Calculations on K₂HfCl₆ [Fm3̄m, cubic] with DFT (PBE) yield a Hill shear modulus of 5.75 GPa, a Hill Young's modulus EH of 14.79 GPa, an elastic stiffness constant C11 of 17.48 GPa, an elastic stiffness constant C12 of 8.53 GPa and an elastic stiffness constant C44 of 6.80 GPa. With DFT (PBEsol), we obtain for InCu₇O₄ [P2/m, monoclinic] (+1% uniaxial strain parallel to [001]) an E_strain of 0.206 meV per atom and a uniaxial stress (tension positive) of 0.455 GPa. Calculations on Ti₄N₄SO [Cm, monoclinic] (under +1.12% shear between [001] and [010]) with DFT (PBEsol) yield an effective mass of electrons of 1.01 m₀. Calculations on Cs₄HFBr₂ [Cmmm, orthorhombic] (biaxial ε∥ = -1.2%, (010) plane) with DFT (PBE) yield an E_strain of 0.976 meV per atom and a mean biaxial stress (tension positive) of -0.307 GPa. With MACE-MPA-0 (machine-learned potential), we obtain for ordered Sn₀.₂₅Ge₀.₇₅Te [Cm, monoclinic] (biaxial ε∥ = +1.2%, (001) plane) an atomic volume of 30.1 Å³/atom. With PET-OMat-S+D3(BJ) (machine-learned potential), we obtain for BiSbSeTe₂ [R3m, rhombohedral] a ΔEf of -0.25 eV/atom. Calculations on PbCaTi₂O₆ [P4/mmm, tetragonal] with r2SCAN meta-GGA yield a density ρ of 6.175 g cm⁻³, a mean NN distance of 2.094 Å, an a-axis lattice constant of 3.892 Å, a unit-cell edge length c of 7.795 Å and an average nearest-neighbor distance at the 6-coordinate Ti site of 1.947 Å. Calculations on TaNbCN [P3m1] (+2.4% uniaxial strain along [0001]) with r2SCAN meta-GGA yield a calculated E_gap of 0.00 eV. With revPBE, we obtain for ordered Ge₀.₅Sn₀.₅TiO₃ [P4/mmm, tetragonal] (remark: doubtful: it includes the strain energy of another functional's geometry) a ΔEf of -1.98 eV/atom. Calculations on K₃BaSe₂I [P4/mmm, tetragonal] with GW (G0W0@PBE) yield a calculated E_gap of 2.07 eV. Calculations on WReSe4 [P-6m2] with optB88-vdW (remark: doubtful: it includes the strain energy of another functional's geometry) yield a ΔEf of -0.28 eV/atom. With r2SCAN meta-GGA, we obtain for YGaO₃ [R3̄, rhombohedral] (R3̄ ordered phase, 43% dissimilar pairs) (remark: doubtful) an orientationally averaged effective hole mass (harmonic average) of 4.653 m₀. Calculations on CoGaSn [I4mm, tetragonal] with DFT (PBEsol) yield a density ρ of 8.148 g cm⁻³, a mean NN distance of 2.544 Å, an a-axis lattice constant of 2.930 Å, a unit-cell edge length c of 11.74 Å and an average nearest-neighbor distance at the 12-coordinate Co site of 2.706 Å. With revPBE, we obtain for TaGeC₂ [P3m1, trigonal] a near-Fermi-level density of states (DOS, window half-width ≈ 0.4 eV) of 0.188 states/eV per atom. With PET-OMAD-S (machine-learned potential), we obtain for Sr2Nb2O7 [Cmc21] (-0.5% biaxial strain in the (100) plane) an atomic volume of 13.6 Å³/atom. In the lab, unstrained Sr2Nb2O7 (Cmc21) shows a volume of 13.58 Å³/atom (diffraction). Calculations on half-Heusler YPdBi [F4̄3m, cubic] with HSE06 hybrid DFT yield a calculated E_gap of 0.34 eV. In experiments on it, the band gap is 0.1 eV (4.6 K, scanning tunnelling spectroscopy). Calculations on Bi₂Al₄O₉ [Pbam, orthorhombic] (+2% [010] uniaxial strain, lateral dimensions fixed) with DFT (PBE) (remark: doubtful) yield an orientationally averaged effective hole mass (harmonic average) of 2.324 m₀. With rigid-ion Morse (force field), we obtain for h-BN-type MgO (remark: without LO-TO splitting) an ω_max(Γ) of 616 cm-1. When MgO (rocksalt, Fm-3m) is measured, the highest zone-centre phonon is 396 cm⁻¹ (single crystal, 300 K, infrared spectroscopic ellipsometry). Calculations on PdPtNi₂O₄ [C2/m, monoclinic] (biaxial ε∥ = +1.2%, (100) plane) with DFT-LDA yield an a-axis lattice constant of 11.83 Å, a b lattice parameter of 2.846 Å, a unit-cell edge length c of 4.959 Å, a density ρ of 9.702 g cm⁻³, a mean NN distance of 1.921 Å and a shortest Pd nearest-neighbour distance of 1.964 Å. Calculations on ordered Mg₀.₅Zn₀.₅S₀.₇₅Se₀.₂₅ [Amm2, orthorhombic] with HSE06@PBE yield a calculated lowest direct bandgap of 3.104 eV. With B3LYP, we obtain for alpha-GeS a calculated lowest direct bandgap of 2.586 eV. When it is measured, the smallest direct gap is 1.6 eV (single crystal, room-temperature absorption). Calculations on TiCrP [P6̄2m, hexagonal] (under an applied pressure of 20 GPa) with DFT (PBEsol) yield an atomic volume of 11.5 Å³/atom. As measured, TiCrP (P-62m) at ambient pressure has a volume of 12.96 Å³/atom (diffraction). Calculations on GaAs [R3̄m, rhombohedral] with DFT (PBE) yield a Hill shear modulus of 36.43 GPa, a Hill Young's modulus EH of 89.12 GPa, an elastic stiffness constant C11 of 103.1 GPa, an elastic stiffness constant C12 of 28.44 GPa, an elastic stiffness constant C13 of 23.22 GPa and an elastic stiffness constant C33 of 128.1 GPa. Measurements on GaAs (F-43m) find a shear modulus of 46.6 GPa and a Young's modulus of 116 GPa. Calculations on WS2 [P63/mmc] (-1.5% biaxial strain in the (0001) plane) with PBE+D3(BJ) yield an atomic volume of 17.0 Å³/atom. Measurements on unstrained WS2 (P63/mmc) find a volume of 17.68 Å³/atom (diffraction). Calculations on ordered Sb₂Te₀.₅Se₀.₅ [P3̄m1, trigonal] (+0.75% uniaxial strain parallel to [0001]) with DFT (PBEsol) yield an atomic volume of 28.8 Å³/atom. With DFT-LDA, we obtain for rock-salt TiN [Fm3̄m, cubic] a near-Fermi-level density of states (DOS, window half-width ≈ 0.2 eV) of 0.395 states/eV per atom, a mean Fermi velocity ⟨vF⟩ of 7.418 10⁵ m/s, a Hill shear modulus of 211.9 GPa, a Hill Young's modulus EH of 520.5 GPa, an elastic stiffness constant C11 of 687.8 GPa and an elastic stiffness constant C12 of 135.3 GPa. Experimentally, it has a shear modulus of 192 GPa (cubic), a Young's modulus of 340 GPa, a C11 of 625 GPa (cubic) and a C12 of 171 GPa (cubic). With r2SCAN meta-GGA, we obtain for a sheet of As an electron affinity of 3.84 eV. With DFT (PBE), we obtain for ErLa₂Mn₆Si₆ [I4/mmm, tetragonal] (remark: 4f levels left out) a calculated Eg sampled on the k-grid (possibly larger than the full-zone gap, set to 0 when less than 0.1 eV) of 0.00 eV. Calculations on Y₂Sc₂InN₅ [Cm, monoclinic] with PET-OMat-S (machine-learned potential) yield an atomic volume of 13.2 Å³/atom. Calculations on NbNiAl₂ [I4̄m2, tetragonal] (biaxial ε∥ = +3%, (001) plane) with DFT-LDA (remark: without LO-TO splitting) yield an ω_max(Γ) of 376 cm-1. With DFT (PBE), we obtain for CuAgNiGa [F4̄3m, cubic] a ΔEf of -0.02 eV/atom. Calculations on LiAg₂F₆ [P321, trigonal] with r2SCAN meta-GGA yield a near-Fermi-level density of states (DOS, window half-width ≈ 0.2 eV) of 0.436 states/eV per atom.